M'-type lutetium orthotantalate
functional: PBEsol
static εr: 18.0
experiment: static permittivity 16.2 (M'-type fergusonite, P2/a, ceramic, 300 K, infrared reflectivity fit)

Rb₂PtS₂ (space group Immm, #71)
functional: PBEsol
static εr: 9.2